MgSiO3 (C2/m) by DFT (PBEsol) -> arithmetic mean of the Voigt and Reuss shear moduli 69.46 GPa, aggregate Young's modulus Y (VRH) 183.6 GPa [experimental value: MgSiO3 (perovskite, Pnma): shear modulus 184.2 GPa (298 K, Voigt-Reuss-Hill average); MgSiO3 (phase not stated): Young's modulus 90 GPa (ceramic)]
Ir9Ag2Cu (Pm) by SevenNet-l3i5 (machine-learned potential) -> arithmetic mean of the Voigt and Reuss shear moduli 71.41 GPa, aggregate Young's modulus Y (VRH) 194.3 GPa, max. Γ phonon freq. (computed cell) 208.4 1/cm
Hf3TiCN3 (R3m) by PET-OMAD-S (machine-learned potential) -> arithmetic mean of the Voigt and Reuss shear moduli 160.8 GPa, aggregate Young's modulus Y (VRH) 395.8 GPa, elastic modulus C11 447.5 GPa, elastic modulus C12 122.9 GPa, elastic modulus C13 162.2 GPa, elastic modulus C33 412.6 GPa
Nb3Mo3N4 (P4mm) by SevenNet-0 (machine-learned potential) -> arithmetic mean of the Voigt and Reuss shear moduli 50.98 GPa, aggregate Young's modulus Y (VRH) 142.9 GPa, elastic modulus C11 376.8 GPa, elastic modulus C12 255.5 GPa, elastic modulus C13 147.0 GPa, elastic modulus C33 348.4 GPa
Ni2CuAl (Pmm2) by PET-OMat-S (machine-learned potential) -> arithmetic mean of the Voigt and Reuss shear moduli 64.52 GPa, aggregate Young's modulus Y (VRH) 170.8 GPa, Poisson's ratio (Voigt–Reuss–Hill average) 0.323, speed of sound (longitudinal, polycrystalline) 5.782 km s⁻¹, aggregate shear-wave velocity V_S 2.954 km s⁻¹, Θ_D (elastic) 434.4 K
Bi2Sb4Te9 (C2/m) by PET-OMAD-S+D3(BJ) (machine-learned potential) -> arithmetic mean of the Voigt and Reuss shear moduli 19.81 GPa, aggregate Young's modulus Y (VRH) 51.87 GPa
ordered InP0.5Sb0.5 (P3m1) by PET-OMAD-S+D3(BJ) (machine-learned potential) -> arithmetic mean of the Voigt and Reuss shear moduli 19.73 GPa, aggregate Young's modulus Y (VRH) 52.78 GPa, elastic modulus C11 80.54 GPa, elastic modulus C12 42.91 GPa, elastic modulus C13 33.01 GPa, elastic modulus C33 109.6 GPa
In5GaAsN5 (Cm) by MACE-MPA-0 (machine-learned potential) -> arithmetic mean of the Voigt and Reuss shear moduli 39.31 GPa, aggregate Young's modulus Y (VRH) 104.3 GPa, max. Γ phonon freq. (computed cell) 522.2 1/cm, alloy formation enthalpy from the Cm parent compounds In5GaAs6 and In5GaN6 95.86 meV per atom, Poisson's ratio (Voigt–Reuss–Hill average) 0.327, H_V (empirical estimate) 5.935 GPa
CuAu-ordered Ga0.5Al0.5As (P-4m2) by r2SCAN meta-GGA -> arithmetic mean of the Voigt and Reuss shear moduli 46.14 GPa, aggregate Young's modulus Y (VRH) 114.7 GPa, Poisson's ratio (Voigt–Reuss–Hill average) 0.242, speed of sound (longitudinal, polycrystalline) 5.502 km s⁻¹, aggregate shear-wave velocity V_S 3.208 km s⁻¹, Θ_D (elastic) 373.4 K
ReCoP (Pnma) by SevenNet-l3i5 (machine-learned potential) -> arithmetic mean of the Voigt and Reuss shear moduli 67.24 GPa, aggregate Young's modulus Y (VRH) 187.1 GPa
TaWSSe3 (P3m1) by PBE+D3(BJ) -> arithmetic mean of the Voigt and Reuss shear moduli 35.80 GPa, aggregate Young's modulus Y (VRH) 88.84 GPa, elastic modulus C11 185.1 GPa, elastic modulus C12 51.48 GPa, elastic modulus C13 10.75 GPa, elastic modulus C33 70.19 GPa
Mg3Zn2Cd3S8 (Pm) by PET-OMAD-S+D3(BJ) (machine-learned potential) -> arithmetic mean of the Voigt and Reuss shear moduli 18.50 GPa, aggregate Young's modulus Y (VRH) 50.76 GPa, max. Γ phonon freq. (computed cell) 394.4 1/cm, alloy formation enthalpy from the Pm parent compounds Mg3Zn5S8 and Mg3Cd5S8 5.479 meV per atom, Poisson's ratio (Voigt–Reuss–Hill average) 0.372, speed of sound (longitudinal, polycrystalline) 4.884 km s⁻¹
Rb4Ca3CdCl12 (Im-3m) by SevenNet-l3i5+D3(BJ) (machine-learned potential) -> arithmetic mean of the Voigt and Reuss shear moduli 13.21 GPa, aggregate Young's modulus Y (VRH) 34.22 GPa, max. Γ phonon freq. (computed cell) 280.2 1/cm, Poisson's ratio (Voigt–Reuss–Hill average) 0.295, speed of sound (longitudinal, polycrystalline) 4.064 km s⁻¹, aggregate shear-wave velocity V_S 2.190 km s⁻¹
iridium by PET-OMat-S (machine-learned potential) -> arithmetic mean of the Voigt and Reuss shear moduli 214.3 GPa, aggregate Young's modulus Y (VRH) 529.8 GPa, elastic modulus C11 558.3 GPa, elastic modulus C12 222.5 GPa, elastic modulus C44 252.3 GPa, Poisson's ratio (Voigt–Reuss–Hill average) 0.236 [experimental value: shear modulus 210 GPa (fcc), Young's modulus 524 GPa (annealed), C11 580 GPa (single crystal, 300 K), C12 249 GPa (fcc), C44 256 GPa (single crystal, 300 K), Poisson's ratio 0.26]
PdNi (P-6m2) by MACE-MPA-0 (machine-learned potential) -> arithmetic mean of the Voigt and Reuss shear moduli 65.04 GPa, aggregate Young's modulus Y (VRH) 172.9 GPa, elastic modulus C11 259.5 GPa, elastic modulus C12 137.4 GPa, elastic modulus C13 105.2 GPa, elastic modulus C33 301.8 GPa
Na2Ta2S5O (I4/mmm) by SevenNet-l3i5 (machine-learned potential) -> arithmetic mean of the Voigt and Reuss shear moduli 34.79 GPa, aggregate Young's modulus Y (VRH) 93.50 GPa, max. Γ phonon freq. (computed cell) 744.2 1/cm